Simulation summary

At the DFT-PBEsol level, Cu₂La in P6/mmm, No. 191 (remark: without LO-TO splitting) shows a highest Γ-point phonon frequency of 193 1/cm. At the DFT-PBE level, B₄FeNi₃ in Cm, No. 8 (+2.25% [010]/[001] shear strain) shows a total magnetic moment per atom of 0.08 Bohr magnetons per atom. According to DFT-PBE, CLi₂O₃ in C2/m, No. 12 has a formation energy per atom of -1.83 eV atom⁻¹. As measured, CLi2O3 (C2/c) has a formation enthalpy of -2.1003 eV/atom (298 K). At the DFT-PBEsol level, AuTlSe2 in I-4m2 (-1% biaxial strain in the (001) plane) shows a density of states within about 0.2 eV of the Fermi energy of 0.667 states/eV per atom, a ⟨v_F⟩ of 4.528 10⁵ m/s, a total energy per atom referenced to zero strain of 0.296 meV per atom and an avg. in-plane stress (+ = tension) of -0.219 GPa. According to SevenNet-l3i5 (machine-learned potential), L1₀-ordered AgAu (-0.5% (100) biaxial strain) has a lowest zone-center optical phonon frequency (negative if imaginary) of 93.27 1/cm. At the LDA (VWN) level, PtTe₂ in P3̄m1, No. 164 shows a density of states within about 0.2 eV of the Fermi energy of 0.431 states/eV per atom and a ⟨v_F⟩ of 5.592 10⁵ m/s. At the PET-OMat-S (machine-learned potential) level, As₂O₇Zn₂ in C2/m, No. 12 shows a volume per atom of 12.5 Å³ per atom. Experiment gives As2O7Zn2 (C2/c) a volume of 12.13 Å³/atom (240 K, diffraction). At the DFT-PBEsol level, WMoGeSi3 in Amm2 (+1% biaxial strain in the (100) plane) (remark: doubtful) shows a density of states within about 0.2 eV of the Fermi energy of 0.118 states/eV per atom. At the DFT-PBEsol level, Fe₃Ni₈Pt in Pmmm, No. 47 (+1.5% (001) biaxial strain) shows a maximum distance from Pt to its first-shell neighbors of 2.571 Å and a lattice strain perpendicular to the (001) planes of -1.794 %. According to r2SCAN+rVV10, CuPbSTe in R3m, No. 160 has a density of states within about 0.2 eV of the Fermi energy of 0.576 states/eV per atom and a ⟨v_F⟩ of 6.378 10⁵ m/s. At the PBEsol0 level, SnSb2O6 in R3 (R3 order with 45% unlike pairs) (remark: doubtful: it includes the strain energy of another functional's geometry) shows a total energy minus that of the R3 configuration in which 50% of pairs are unlike of -11.35 meV per atom. According to HSE06@PBE, Al₂As₂BSb in Imm2, No. 44 has a calculated energy band gap of 1.45 eV. According to DFT-PBEsol, HfO₆Sr₂Ti in P4/mmm, No. 123 (at 2.5 GPa) (remark: doubtful) has a hole eff. mass (directional harmonic avg.) of 1.219 m_0. At the PBE+D3(BJ) level, S₃SeSnV in P3m1, No. 156 (+3.6% [112̄0]/[11̄00] shear strain) shows a spin polarization near the Fermi level of 88.05 %, a maximum local spin moment of 1.154 μB, a total energy per atom referenced to zero strain of 3.734 meV per atom and a shear stress of 1.561 GPa. According to GFN1-xTB (tight binding), MoSe₈W₃ in Pmm2, No. 25 (+1.5% [010] uniaxial strain) has a volume per atom of 19.3 Å³ per atom. At the DFT-PBE level, CdS₂Se₂Zn₃ in Cmm2, No. 35 (+1.6% (100) biaxial strain) shows a volume per atom of 23.6 Å³ per atom. At the SevenNet-l3i5 (machine-learned potential) level, PtZnSi in F-43m shows a formation energy per atom of -0.44 eV atom⁻¹. At the GW (G0W0@PBE) level, rutile F₂Mg shows a calculated smallest direct gap of 11.40 eV. As measured, F2Mg (P42/mnm) has an optical gap of 11.8 eV (single crystal, approximate one-photon absorption edge). According to DFT-PBEsol, AsLi₆NbO₈ in P2, No. 3 (+1% [010] uniaxial strain) has a maximum distance from Li to its first-shell neighbors of 2.522 Å and an average transverse strain of -0.241 %. At the WC level, InN₆Sc₅ in Cm, No. 8 shows a calculated smallest direct gap of 1.803 eV. According to DFT (LDA), calcite-type NNaO₃ (+0.75% [0001]/[112̄0] shear strain) has a total energy per atom referenced to zero strain of 0.041 meV per atom and a shear stress of 0.155 GPa. At the HSE06@PBE level, GeHfO₆Zn₂ in R3, No. 146 shows a calculated smallest direct gap of 4.634 eV. According to DFT-PBEsol, PtPdNi2Ge4 in Pm (+2.25% biaxial strain in the (001) plane, other dimensions held) has a mean distance to the closest neighbouring atom of 2.440 Å, a smallest first-neighbour distance of platinum of 2.432 Å and a maximum distance from Pt to its first-shell neighbors of 2.952 Å. According to DFT-PBE, AsF₆Tl in R3̄, No. 148 has an average electron effective mass of 0.91 m_0.